formula, symmetry, system, expt., functional, remark, result
Zn₂CdO₃, P6₃mc, "N_O (next to 4 Zn), 1 in every 18 substituted", -, GGA-PBEsol, "doubtful: the moment doesn't fit the electron count, so bands are partly filled on this k-mesh", net spin moment of the cell 0.730 μB; largest spin moment on one atom 0.208 μB
defect chalcopyrite ZnGa2Te4, I-4, -, -, GGA-PBE, -, volume 31.6 Å³/atom
ordered Sn₀.₅Ge₀.₅(110), F-43m, H-terminated 10.8 Å slab, -, GGA-PBE, doubtful: it includes the strain energy of another functional's geometry, surface energy relative to the bulk and H2 molecules 0.402 J/m²
V₂CN(110), P4/mmm, slab thickness = 6.2 Å, -, r²SCAN, -, density of states within about 0.2 eV of the Fermi level 0.870 states/eV per atom
zirconium oxide (ZrO₂), Pnma, "(010) facet, slab thickness = 8.0 Å", -, r²SCAN, -, ionization potential 7.57 eV
indium(III) arsenide (InAs), -, "neutral Vac_In, indium-rich, 32 atoms/cell", -, GGA-PBEsol, doubtful, formation energy 3.37 eV
Nb₄Hf₂B₃C₂, C2, -, -, PET-OMat-S (machine-learned potential), -, volume 13.4 Å³/atom
TaPO(010), P2₁/c, slab thickness = 11.4 Å, -, r²SCAN, -, density of states within about 0.2 eV of the Fermi level 0.271 states/eV per atom
Sm-123 (Sm-123), -, "Li_Cu (5-fold site), Li doping level: 16.7%", -, GGA-PBEsol, -, lattice constant a 3.787 Å; lattice constant b 3.866 Å; lattice constant c 11.58 Å; mean distance from the doped site to its 5 nearest neighbours 2.038 Å; change in volume per atom -0.206 %
Hf2ZrTiCl16, P1, -, -, PBE+D3(BJ), -, density 3.302 g/cm³; mean distance to the nearest neighbour 2.351 Å; lattice constant a 6.267 Å; lattice constant b 7.352 Å; lattice constant c 11.85 Å; mean distance from Zr to its 6 nearest neighbours 2.499 Å
TaTiSi₄(110), C2/m, slab thickness = 3.4 Å, -, r²SCAN, -, work function 3.82 eV
LuRbSe₂, R-3m, -, -, HSEsol, -, calculated widest gap near the Fermi level 2.884 eV; calculated gap between filled and empty levels 2.884 eV
VFeBr6, R3, "sheet, 2 layers", -, rev-vdW-DF2, not the ground state, work function 6.01 eV
Al4P3As, Cm, "(010) surface, 5.9 Å film", -, HSE06, -, calculated band gap 0.99 eV
aluminum nitride (AlN), -, "(10-10) facet, slab thickness = 5.4 Å", AlN (P63mc): electron affinity 1.9 eV, PBE0@PBE, -, electron affinity 2.50 eV
HfO2, -, "(010) film, about 8 Å thick, with Zr for the outermost Hf", -, GGA-PBE, -, calculated band gap 1.92 eV
rock-salt TlBr, Fm-3m, "(110) surface, 4.6 Å film", bulk TlBr (Pm-3m): smallest direct gap 3.05 eV (optical), HSE06@PBE, -, calculated smallest direct gap 4.264 eV
Nb₂NiS₅, Cmcm, "two-dimensional structure, 1-layer-thick film", -, PBE+D3(BJ), doubtful, density of states within about 0.2 eV of the Fermi level 0.218 states/eV per atom
3C-silicon carbide, -, "B_Si, 1 in every 16 substituted", -, MACE-MPA-0 (machine-learned potential), -, substitution energy 1.47 eV
ordered InSe₀.₅S₀.₅, P6₃mc, -, -, HSE06@PBE, -, calculated smallest direct gap 1.222 eV
ReSTe, P6₃mc, "two-dimensional structure, 4 monolayers", -, PBE+D3(BJ), doubtful, work function 3.78 eV
LaLi₃CSe(11-20), P3m1, slab thickness = 8.1 Å, -, GGA-PBE, -, mean distance to the nearest neighbour 2.289 Å; distance between the film's outermost nuclei 8.072 Å; shortest distance between two atoms 2.081 Å
AlIn₂As₃, I-4m2, -, -, r²SCAN, -, calculated widest gap near the Fermi level 0.784 eV; calculated gap between filled and empty levels 0.784 eV
CaPbH₄(100), Pmn2₁, slab thickness = 7.2 Å, -, GGA-PBEsol, -, surface energy 0.37 J/m2
TiAl, C2/m, "Mg substituting for Ti, 1 in 18", -, r²SCAN, -, density of states within about 0.4 eV of the Fermi level 0.594 states/eV per atom
SnInAu₂(100), Pmn2₁, slab thickness = 8.1 Å, -, r²SCAN, -, work function 4.29 eV
AlSc₄InYN₇, Imm2, -, -, PET-OMat-S (machine-learned potential), -, volume 11.9 Å³/atom
GaAlAsSb, R3m, "(11-20) surface, 4.2 Å film", -, GGA-PBE, -, ionization potential 5.20 eV
aluminum arsenide (AlAs), -, "(10-10)-oriented film, ~14 Å thick, outermost As replaced by P", -, HSE06, -, calculated band gap 2.27 eV
vanadium (V), Im-3m, "(110) facet, slab thickness = 4.2 Å", "V (bcc, Im-3m): work function 4.11 eV (photoelectric)", vdW-DF-C09, -, work function 4.29 eV
matlockite-type BaFI(100), P4/nmm, slab thickness = 4.6 Å, -, HSE06@PBE, -, calculated smallest direct gap 5.019 eV
niobium monohydride (NbH), -, "(001)-oriented film, ~8 Å thick, outermost H replaced by F", -, GGA-PBEsol, -, height between the outermost atoms 8.351 Å; distance from a replaced site to the nearest atom of the rest of the film 2.571 Å